formula	symmetry	case	experiment	theory	remark	V/N [Å^3/atom]
NbAs	Fm-3m	-	NbAs (I41md): volume = 17.39 Å³/atom (diffraction)	WC	-	18.1
ZrHfGeN	R3m, rhombohedral	[0001] axis strained uniaxially by +3%	-	GGA-PBEsol	-	15.4
alpha-LiAlO$_{2}$	R-3m, rhombohedral	(0001) plane strained biaxially by +1.2%	unstrained LiAlO2 (P41212): volume = 10.43 Å³/atom (345 K, diffraction)	PET-MAD-S 1.6 (machine-learned potential)	-	8.1
RbLuS$_{2}$	R-3m, rhombohedral	-	volume = 26.25 Å³/atom (293 K, diffraction)	GGA-PBE	-	26.6
NaCl-type ErAs	-	-	volume = 23.54 Å³/atom (diffraction)	MACE-MPA-0 (machine-learned potential)	not the ground state	24.0
Sc$_{3}$InN$_{4}$	Cmmm, orthorhombic	-	-	PET-MAD-S 1.6+D3(BJ) (machine-learned potential)	-	11.5
InAlPAs	P3m1, trigonal	-	-	GGA-PBE	-	25.0
ZrPtSi$_{2}$	Pmc2$_{1}$, orthorhombic	-	-	rSCAN	-	16.6